First-principles data

We ran r2SCAN meta-GGA on Si substituting for As (next to 3 Ga and 1 In) in In3Ga4P5As2 [Cm] (1 in 4) and found that its cell parameter a is 17.77 angstrom, its lattice constant b is 3.974 angstrom, its c is 9.911 angstrom, its ⟨d⟩ from the doped site to its 4 NNs is 2.440 angstrom and its per-atom volume change ΔV/V0 is -0.269 %.

When the Al_Ga⁰ defect (site 1 of 3) in monoclinic AlGa3O6 [Cm, No. 8] (30-atom simulation cell) is calculated with HSE06@PBE, the computed largest spacing between adjacent energy levels near the Fermi level is 4.238 eV and the computed HOMO-LUMO gap is 4.238 eV. When Al0.5Ga1.5O3 (alloy, monoclinic beta, C2/m) is measured, the band gap is 5.15 eV (film, XPS energy loss onset).

We ran r2SCAN meta-GGA on a sheet of ZrCl [R-3m] (2 layers) and found that its computed band gap is 0.00 eV.

We ran DFT (PBEsol) on a neutral Mn vacancy in BaMnO3 [Pm-3m] (40-atom cell) and found that its avg. 1NN radial relaxation around the defect (+ outward, − inward) is 0.220 angstrom and its maximum atomic displacement in the host lattice is 0.220 angstrom.

When Sb substituting for S in FeS [P4/nmm] (25% Sb) is calculated with r2SCAN meta-GGA, the mean density of states in a window of roughly ±0.4 eV centred on EF is 0.786 states/eV per atom.

When the (11-20) surface plane of rhombohedral AlInMgO4 [R3m, No. 160] (5.0 Å thick film) is calculated with r2SCAN meta-GGA, the electron affinity (EA) is 3.57 eV.

We ran PET-OMat-S (machine-learned potential) on HfZrAl6 [I4mm] and found that its cell volume per atom is 17.3 A^3/atom.

We ran DFT (PBE) on the V_Se⁰ defect (next to 4 Cd) in trigonal ZnCd3S2Se2 [P3m1, No. 156] (32-atom supercell, referenced to the pure elements) (remark: doubtful: it includes the strain energy of another functional's geometry) and found that its formation energy is 2.01 eV.

When the (010) surface plane of monoclinic PdPtSi2 [P21/m, No. 11] (7.2 Å thick film) is calculated with PET-OMAD-S (machine-learned potential), the surface energy γ is 1.63 J/m2.

When trigonal Ni3Y2LuSb3 [P3m1, No. 156] is calculated with PET-OMat-S+D3(BJ) (machine-learned potential), the C44 is 77.63 GPa, the Poisson's ratio (Voigt–Reuss–Hill average) is 0.230, the longitudinal wave velocity of the polycrystalline aggregate is 4.953 km/s, the transverse acoustic velocity vT in polycrystalline form is 2.934 km/s and the Debye characteristic temperature from elastic data is 354.9 K.

When tetragonal Pb3SrLi4N4 [I-42m, No. 121] is calculated with vdW-DF-C09, the mean density of states in a window of roughly ±0.4 eV centred on EF is 0.251 states/eV per atom.

We ran DFT-LDA on the (010) surface plane of orthorhombic CoFe3 [Immm, No. 71] (5.9 Å thick film) and found that its mean density of states in a window of roughly ±0.2 eV centred on EF is 0.865 states/eV per atom, its spin polarization around the Fermi energy is -62.88 % and its maximum site-projected spin moment is 2.788 Bohr magnetons.

When the (100) surface plane of monoclinic RhRu5 [C2/m, No. 12] (6.5 Å thick film) is calculated with r2SCAN meta-GGA (remark: doubtful: it includes the strain energy of another functional's geometry), the surface energy γ is 2.61 J/m2.

When orthorhombic Si3C [Imm2, No. 44] is calculated with PET-OMat-S (machine-learned potential), the cell volume per atom is 15.0 A^3/atom.

We ran PET-OMat-S (machine-learned potential) on the (11-20) surface of HfZrN2 [P-6m2] (4.7 Å film) and found that its surface energy γ is 2.00 J/m2.

When the (010) surface plane of orthorhombic Nb3Zr [Cmmm, No. 65] (7.2 Å thick film) is calculated with DFT (PBEsol), the surface energy γ is 1.99 J/m2.